{"compound": "MgCa2F6", "space_group": "P-31m", "method": "PET-MAD-S 1.6+D3(BJ) (machine-learned potential)", "volume [Å³ per atom]": 13.3}
{"compound": "3R-WS2", "space_group": "R3m, no. 160", "method": "GFN1-xTB (tight binding)", "remark": "doubtful: it relaxed to a cell whose proportions differ from the given one's by over 8%", "volume [Å³ per atom]": 16.9, "experiment": "volume 17.74 Å³/atom (diffraction)"}
{"compound": "Y4Se3SCl4", "space_group": "Fmm2, no. 42", "method": "PET-MAD-S 1.6+D3(BJ) (machine-learned potential)", "volume [Å³ per atom]": 28.2}
{"compound": "rock-salt ZrN", "space_group": "Fm-3m", "method": "rSCAN", "volume [Å³ per atom]": 12.0, "experiment": "volume 11.99 Å³/atom (diffraction)"}
{"compound": "Co4As3PSeS3", "space_group": "R3", "method": "PBE0-1/3", "volume [Å³ per atom]": 14.2}
{"compound": "Ga3AlN4", "space_group": "Amm2, no. 38", "method": "HSE06 hybrid DFT", "volume [Å³ per atom]": 11.6}
{"compound": "Zn2MnBa2As2O2", "space_group": "I4/mmm, no. 139", "system": "under biaxial strain of -1% in the (001) plane", "method": "HSE06 hybrid DFT", "volume [Å³ per atom]": 19.4}
{"compound": "InAg2AlO4", "space_group": "P-3m1, no. 164", "method": "GGA-PBEsol", "volume [Å³ per atom]": 12.7}